Simulation summary

Formula; Space group; System; Functional; Atomic volume [Å3/atom]; observed
Sr2Cu2ZrSe5; C2/m; +1.5% uniaxial strain along [010]; SevenNet-l3i5 (machine-learned potential); 24.0; -
CuMgSe2; Cmc21; -; PBEsol; 21.4; -
K5AgO2Se; P4/mmm; +1% uniaxial strain along [001]; r2SCAN+rVV10; 27.9; -
rhombohedral Sc4AuAg2Cd; R-3m; +2% uniaxial deformation along [0001]; PBEsol; 19.8; -
tetragonal YFeB; P4/nmm; -; PET-OMat-S (machine-learned potential); 16.0; -
orthorhombic stannous telluride; Pnma; +1.6% (100) biaxial strain; rev-vdW-DF2; 33.0; unstrained SnTe (Fm-3m): volume 31.55 Å³/atom (diffraction)
NiAs-type IrSn; P63/mmc; P = 12 GPa; r2SCAN+rVV10; 18.1; IrSn (P63/mmc) at ambient pressure: volume 19.05 Å³/atom (diffraction)
tetragonal Sr2NiO4; I4/mmm; opposite spins on successive (101) layers; PBEsol; 12.5; -
gamma-dinickel orthosilicate; -; -; PBEsol; 9.2; volume 9.30 Å³/atom (296 K, diffraction)
orthorhombic Ga4BPAs4; Imm2; -; BLYP; 22.6; -
cubic Mn2CuGa; F-43m; -; PET-OMat-S (machine-learned potential); 12.8; -
cubic Zr4Ni5Pt3Sn4; P-43m; -; vdW-DF2; 18.3; -
rhombohedral CsNaTlBi; R3m; -; LDA; 37.0; -
BaPd2Sb2; C2/m; at 3 GPa; SOGGA; 22.8; -
Cu2SnTe3; Cc; -1% uniaxial strain along [001]; r²SCAN; 28.6; -
cubic Ti6PdPt; Pm-3; -; r²SCAN; 16.0; -